First-principles data

When GaN (P63mc) is measured, the formation enthalpy is -100 kJ/mol. revPBE+D3 predicts that gallium mononitride has an E_f of -0.52 eV atom⁻¹.

Experiment gives Sb2Te3 (R-3m) a highest zone-centre phonon of 165 cm⁻¹ (rhombohedral, Raman spectroscopy). PBE0 predicts that tellurantimony (diantimony tritelluride) (remark: without LO-TO splitting) has a highest Γ-point phonon frequency of 180 cm-1.

Measurements on Fe2BP3O12 (P63/m) find a = 8.035, c = 7.416 Å (293 K, diffraction). r2SCAN+rVV10 gives Fe2BP3O12 in P63/m a unit cell dimension a of 7.978 Å and a cell length c of 7.403 Å.

In the lab, Fe2VSn (Fm-3m) shows a = 5.959 Å (diffraction). PBEsol gives Fe2VSn in Fm-3m a unit cell dimension a of 5.925 Å.